Calculated properties

Crystal  Space group  System  Functional  Remark  Maximum zone-center phonon frequency (no LO-TO splitting) [cm^-1]  experiment
TaAg₂Cu₃  P4mm  at 8 gigapascals  DFT (r2SCAN)  without LO-TO splitting  245  -
Ag₂Ga₂SSe₃  C2  -0.8% equibiaxial strain in (001)  hybrid DFT (HSE06)  without LO-TO splitting  345  -
monoclinic Cu₂GeS₃  Cc  +0.75% equibiaxial strain in (001)  PET-OMat-S (machine-learned potential)  without LO-TO splitting  367  -
SrHfO₃  R3̄c  -  DFT (r2SCAN)  without LO-TO splitting  825  -
NaYLuF7  Amm2  -  DFT (r2SCAN)  without LO-TO splitting  534  -
MgV2O6  C2/m  -  DFT (PBEsol)  doubtful; without LO-TO splitting  1010  highest zone-centre phonon 925 cm⁻¹ (powder, Raman)
Ti3VGa2N2  P3m1  -  DFT (PBEsol)  without LO-TO splitting  631  -
Ca5B3O9F  Cm  -  DFT (r2SCAN)  without LO-TO splitting  1342  -
InAl₂As₃  Imm2  -2.4% equibiaxial strain in (001)  DFT (r2SCAN)  without LO-TO splitting  371  -
La₂AsSe  P4/mmm  -  PET-OMAD-S (machine-learned potential)  without LO-TO splitting  151  -
Ti₆SiAs  Pm3̄  -  PET-MAD-S 1.6 (machine-learned potential)  without LO-TO splitting  307  -
Sc₂SbBi  P6₃/mmc  at 4 gigapascals  DFT (PBEsol)  without LO-TO splitting  262  -